Simulation summary

Calculations on Mo3ReS8 in Imm2 (-0.5% biaxial strain in the (010) plane) with GFN1-xTB (tight binding) (remark: doubtful: it relaxed to a cell whose proportions differ from the given one's by over 8%) yield an atomic volume of 18 Å³ per atom.
As measured, Sr2BN2Cl (Pnma) has a volume of 19.87 Å³/atom (diffraction). Calculations on Sr2BN2Cl in R-3m with DFT-PBE yield an atomic volume of 21 Å³ per atom.
Calculations on anti-K2NiF4-type Ca4As2O with r²SCAN+rVV10 yield an atomic volume of 22 Å³ per atom.
In the lab, SiC (P3m1) at ambient pressure shows a volume of 10.34 Å³/atom (diffraction). With Tersoff (force field), we obtain for SiC in R3m (at 6 GPa) (remark: doubtful: it relaxed to a cell whose proportions differ from the given one's by over 8%) an atomic volume of 10 Å³ per atom.
Experimentally, unstrained WO2 (P21/c) has a volume of 11.09 Å³/atom (diffraction). With DFT (LDA), we obtain for rutile WO2 in P42/mnm (+1.2% biaxial strain in the (001) plane) an atomic volume of 11 Å³ per atom.
Calculations on luzonite-type In3GaAs4 in P-43m (-1.5% uniaxial strain along [110]) with DFT (LDA) yield an atomic volume of 26 Å³ per atom.
Calculations on Ga2Al3PSb4 in R3m with DFT (LDA) yield an atomic volume of 27 Å³ per atom.
When RbI (Fm-3m) at ambient pressure is measured, the volume is 49.47 Å³/atom (diffraction). With RPBE, we obtain for B1 RbI (at 0.5 GPa) an atomic volume of 55 Å³ per atom.
With PET-OMAD-S (machine-learned potential), we obtain for Hf2Zr2Ti3N7 in R3m (+1.5% biaxial strain in the (0001) plane) an atomic volume of 11 Å³ per atom.
Calculations on B2 CoAl in Pm-3m with DFT-r2SCAN yield an atomic volume of 11 Å³ per atom.
Calculations on SrCdP in P-6m2 with DFT-PBE yield an atomic volume of 26 Å³ per atom.
Calculations on Sc3AlN4 in Cmmm (+1% uniaxial strain along [001]) with DFT-PBEsol yield an atomic volume of 11 Å³ per atom.
Calculations on Au3CuSn4 in P-3m1 (+2.4% uniaxial strain along [1-100]) with PET-MAD-S 1.6 (machine-learned potential) yield an atomic volume of 22 Å³ per atom.
Calculations on Ag3Cu2NiSn2 in Pmm2 (-0.5% biaxial strain in the (010) plane) with PET-OMat-S (machine-learned potential) yield an atomic volume of 17 Å³ per atom.
Calculations on Pb4SnSe4Te in R3m (-1.5% biaxial strain in the (0001) plane) with DFT (LDA) yield an atomic volume of 28 Å³ per atom.
With PBE+D2, we obtain for ScAlN2 in P4/mmm (+1.6% biaxial strain in the (100) plane) an atomic volume of 10 Å³ per atom.
Calculations on ScLa2InO6 in R3 with DFT (LDA) yield an atomic volume of 13 Å³ per atom.
Experimentally, unstrained ScAlO3 (Pnma) has a volume of 9.30 Å³/atom (283 K, diffraction). Calculations on ScAlO3 in R3c (+1% biaxial strain in the (0001) plane) with DFT-PBE yield an atomic volume of 10 Å³ per atom.
With DFT-r2SCAN, we obtain for SiGe in I-4m2 an atomic volume of 17 Å³ per atom.
Experimentally, unstrained AlSb (F-43m) has a volume of 28.86 Å³/atom (diffraction). Calculations on AlSb in F-43m (-1% uniaxial strain along [111]) with DFT-PBE yield an atomic volume of 30 Å³ per atom.
Calculations on Y6ScGaN8 in C2/m (+3% uniaxial strain along [010]) with PET-OMat-S+D3(BJ) (machine-learned potential) yield an atomic volume of 14 Å³ per atom.
With PET-OMat-S (machine-learned potential), we obtain for HfZr3N4 in P-6m2 an atomic volume of 12 Å³ per atom.
Calculations on Na8InHg3Pb4 in P-6m2 with DFT-PBE yield an atomic volume of 30 Å³ per atom.
Experiment gives LaN (Fm-3m) a volume of 18.62 Å³/atom (diffraction). With PET-OMAD-S (machine-learned potential), we obtain for NaCl-type LaN an atomic volume of 18 Å³ per atom.